First-principles data

Task: estimate the DFT-PBE result for BaCoSO (Cmcm).
Answer: volume per atom 19.5 Å^3/atom

Q: What does DFT-PBE give for zinc blende Sn<sub>0.5</sub>Ge<sub>0.5</sub>?
A: The volume per atom is 29.9 Å^3/atom.

Task: estimate the GFN1-xTB (tight binding) result for tin silicide (Sn<sub>5</sub>Si<sub>7</sub>) (P3m1) (-1.6% (10-10) biaxial strain).
Answer: volume per atom 25.7 Å^3/atom

Q: What does MACE-MPA-0 (machine-learned potential) give for wurtzite gallium antimonide?
A: The volume per atom is 29.7 Å^3/atom.

Q: What does CHGNet 0.3.0 (machine-learned potential) give for rutile titanium dioxide?
A: The volume per atom is 10.7 Å^3/atom.
Measurements on it find a volume of 10.39 Å³/atom (300 K, diffraction).

Q: What does r²SCAN+rVV10 give for titanium disulfide (P-3m1) (-1.2% (0001) biaxial strain)?
A: The volume per atom is 18.9 Å^3/atom.
Experiment gives unstrained TiS2 (P-3m1) a volume of 19.14 Å³/atom (diffraction).

Task: estimate the DFT (LDA) result for zinc blende Si<sub>0.5</sub>Ge<sub>0.5</sub> (F-43m).
Answer: volume per atom 20.6 Å^3/atom

Task: estimate the PW91 result for Sc<sub>2</sub>PCl<sub>3</sub> (P4/mmm) (+1.5% [110] uniaxial strain).
Answer: volume per atom 23.1 Å^3/atom